r2SCAN+rVV10 gives rock-salt strontium sulfide (space group Fm3̄m) a volume per atom of 27.2 A^3/atom. In the lab, it shows a volume of 27.27 Å³/atom (diffraction).
DFT-r2SCAN predicts that Sc2MgMn2Ni2Cu2Sb5 (space group R3m) (remark: the magnetic order is undecided) has a net spin moment of 0.66 μB per atom.
PET-MAD gives the (010) face of bismuth scandium zirconium nitride Bi₂Sc₃Zr₃N₄ (space group Pnnm) an E_ads(H₂O, molecular) (MLIP energies and geometries) of -1.14 eV.
DFT-HSE06 gives Tm3Bi13O24 (space group P1) (remark: 4f levels left out) a calculated energy gap of 3.46 eV.
DFT-r2SCAN gives Na₃NiAu₂Bi₃ intermetallic (space group P6̄2m) a crystal density of 9.17 g/cm³, an energy above the convex hull of competing phases of 54 meV/atom, a cohesion energy of 2.65 eV/atom and a Fermi-level density of states of 0.38 per eV per atom.
DFT-r2SCAN predicts that Ti24N31 (space group C2/m) has a formation energy per atom of -1.65 eV/atom.
DFT-PBEsol gives the (112) face of uranium cobalt boride UCo₂B₂ (space group I4/mmm) (ISPIN = 1) a surface energy γ of 2.39 J m⁻².
r2SCAN+D4 predicts that the copper platinum telluride CuPtTe (space group P3̄m1) has a crystal density of 11.32 g/cm³, an energy above the convex hull of competing phases of 110 meV/atom and a Fermi-level density of states of 0.44 per eV per atom.
DFT-r2SCAN gives the (102) face of NiPd₅ intermetallic (space group P4/mmm) an electron work function of 4.77 eV.
DFT-r2SCAN gives TiSn2O6 (space group P42/mnm) a net spin moment of 0.00 μB per atom.
DFT-r2SCAN gives the beryllium aluminum tin nitride BeAl₂SnN₄ (space group Pmn2₁) a calculated direct gap E_g^dir of 3.05 eV.
r2SCAN+U predicts that the magnesium molybdenum oxide MgMoO₃ (space group P1̄) (remark: the magnetic order is undecided) has a net spin moment of 0.00 μB per atom.
DFT-r2SCAN predicts that the platinum silver tin hydride Pt₆Ag₂Sn₈H (space group Amm2) (ISPIN = 1) has a crystal density of 11.38 g/cm³, a cohesion energy of 4.34 eV/atom and a Fermi-level density of states of 0.334 per eV per atom.
DFT-r2SCAN gives the barium neodymium rhenium oxide Ba₂NdReO₆ (space group C2/m) a crystal density of 7.48 g/cm³ and an energy above the convex hull of competing phases of 15 meV/atom.
DFT-r2SCAN gives the cesium lanthanum telluride CsLa₂Te₃ (space group P3̄m1) a net spin moment of 0.00 μB per atom.
r2SCAN+rVV10 predicts that the indium aluminum oxide In₃Al₁₁O₁₈ (space group R32) has a volume per atom of 11.7 A^3/atom.